Calculated properties

formula	space group	system	lab value	theory	remark	result
tetragonal AgIn3La	I4mm, No. 107	-	-	r²SCAN	-	density of states within about 0.4 eV of the Fermi level 0.312 states/eV per atom
hexagonal AlB4Ti	P6/mmm, No. 191	superlattice period 2 + 2	-	r²SCAN	-	density of states within about 0.4 eV of the Fermi level 0.188 states/eV per atom
Nb5RuSi2	P-4m2	-	-	rev-vdW-DF2	-	density of states within about 0.4 eV of the Fermi level 0.534 states/eV per atom
TaNbAu8Ag2	P4/mmm	2 + 2 superlattice	-	GAM	-	density of states within about 0.4 eV of the Fermi level 0.511 states/eV per atom
La2Ir2AlGa2	Cm	-	-	HSE	-	density of states within about 0.4 eV of the Fermi level 0.474 states/eV per atom
orthorhombic SSc2Zn	Cmcm, No. 63	-	-	vdW-DF3-opt1	-	density of states within about 0.4 eV of the Fermi level 0.647 states/eV per atom
Sc2Co3Ir3B4	P6/mmm	1 + 1 superlattice	-	mBEEF	-	density of states within about 0.4 eV of the Fermi level 0.366 states/eV per atom; spin polarisation near the Fermi level 28.41 %; largest spin moment on one atom 0.659 μB
tetragonal CoInSn	P4/nbm, No. 125	superlattice period 2 + 2	-	GGA-PBEsol	-	density of states within about 0.4 eV of the Fermi level 0.678 states/eV per atom; shear modulus (Hill average) 52.45 GPa; Young's modulus (Hill average) 131.6 GPa; Poisson's ratio (Hill average) 0.254; longitudinal speed of sound in a polycrystal 4.200 km/s; transverse speed of sound in a polycrystal 2.411 km/s
L12 AgPt3	-	-	-	TM	-	density of states within about 0.4 eV of the Fermi level 0.874 states/eV per atom
orthorhombic Nb3Ru	Cmcm, No. 63	-	-	LDA (VWN)	-	density of states within about 0.4 eV of the Fermi level 0.652 states/eV per atom
monoclinic AuIr3Ni	P2/m, No. 10	superlattice period 1 + 1	-	GGA-PBEsol	-	density of states within about 0.4 eV of the Fermi level 1.278 states/eV per atom; spin polarisation near the Fermi level -4.13 %; largest spin moment on one atom 0.176 μB
monoclinic GeP4SiZn2	Pc, No. 7	superlattice period 2 + 2	-	r²SCAN	-	density of states within about 0.4 eV of the Fermi level 0.115 states/eV per atom
rhombohedral As2HgP2Zn	R3m, No. 160	superlattice period 2 + 2	-	GGA-PBEsol	-	density of states within about 0.4 eV of the Fermi level 0.282 states/eV per atom
rhombohedral tantalum disulfide (TaS2)	R-3m, No. 166	-	-	r2SCAN+rVV10	-	density of states within about 0.4 eV of the Fermi level 0.458 states/eV per atom
hexagonal Cu4LaMg2Sm	P-6m2, No. 187	superlattice period 1 + 1	-	HSE	-	density of states within about 0.4 eV of the Fermi level 0.580 states/eV per atom; spin polarisation near the Fermi level 18.68 %; largest spin moment on one atom 5.713 μB
monoclinic GePoTe	P21/m, No. 11	-	-	rev-vdW-DF2	-	density of states within about 0.4 eV of the Fermi level 0.476 states/eV per atom
orthorhombic Al4Ca2GeSn	Cmmm, No. 65	-	-	vdW-DF2	-	density of states within about 0.4 eV of the Fermi level 0.474 states/eV per atom
NiAgIn4	P4/mbm	2 + 2 superlattice	-	LDA	-	density of states within about 0.4 eV of the Fermi level 0.435 states/eV per atom
MoPdCoNiGe2	P4mm	2 + 2 superlattice	-	r²SCAN	doubtful: the average over energy may be far from the value at the Fermi level itself, and can even change the other way	density of states within about 0.4 eV of the Fermi level 0.798 states/eV per atom
tetragonal CdMgTe2	P4/mmm, No. 123	-	-	LDA	-	density of states within about 0.4 eV of the Fermi level 0.347 states/eV per atom
LaSc3As2P2	Cmm2	2 + 2 superlattice	-	BEEF-vdW	doubtful: differences from other cells or methods may come from unequal k-meshes, smearings or other settings	density of states within about 0.4 eV of the Fermi level 0.143 states/eV per atom
hexagonal AuCeGe	P63mc, No. 186	-	ordered moment = 1.05 μB (for Ce, 1.5 K, neutron powder diffraction)	GGA-PBEsol	-	density of states within about 0.4 eV of the Fermi level 2.725 states/eV per atom; spin polarisation near the Fermi level 67.50 %; largest spin moment on one atom 0.805 μB
cubic Co4FeW	F-43m, No. 216	-	-	LDA (VWN)	-	density of states within about 0.4 eV of the Fermi level 1.373 states/eV per atom; spin polarisation near the Fermi level -44.46 %; largest spin moment on one atom 2.347 μB
CaTiSb2	R-3m	-	-	vdW-DF	-	density of states within about 0.4 eV of the Fermi level 0.483 states/eV per atom
orthorhombic Co3Ni3Pt2	Pmmn, No. 59	superlattice period 2 + 2	-	LDA	-	density of states within about 0.4 eV of the Fermi level 1.265 states/eV per atom; spin polarisation near the Fermi level -37.57 %; largest spin moment on one atom 1.668 μB; magnetocrystalline anisotropy (positive for an easy axis) 0.313 meV/atom; magnetocrystalline anisotropy per volume (positive for an easy axis) 4.432 MJ/m³; orbital moment of the most magnetic element 0.063 μB
orthorhombic NbPd6Ta	Pmm2, No. 25	superlattice period 1 + 1	-	HSE	-	density of states within about 0.4 eV of the Fermi level 0.398 states/eV per atom
hexagonal Cr3N	P6322, No. 182	-	-	GGA-PBEsol	-	density of states within about 0.4 eV of the Fermi level 1.000 states/eV per atom
trigonal STaTe3Zr	P3m1, No. 156	-	-	r2SCAN+D3(BJ)	-	density of states within about 0.4 eV of the Fermi level 0.422 states/eV per atom
Sr2AgHgBi2	P3m1	1 + 1 superlattice	-	GGA-PBEsol	-	density of states within about 0.4 eV of the Fermi level 0.407 states/eV per atom; highest zone-centre vibration of the computed cell 126.1 cm⁻¹
Pd2Pt2CoNi	P4mm	1 + 1 superlattice	-	LDA	-	density of states within about 0.4 eV of the Fermi level 1.350 states/eV per atom; spin polarisation near the Fermi level -38.04 %; largest spin moment on one atom 1.948 μB
tetragonal RuSi2	P4/mmm, No. 123	-	-	HSE	-	density of states within about 0.4 eV of the Fermi level 0.213 states/eV per atom
orthorhombic Al2CoCuPt	Pmm2, No. 25	superlattice period 1 + 1	-	TPSS	-	density of states within about 0.4 eV of the Fermi level 0.533 states/eV per atom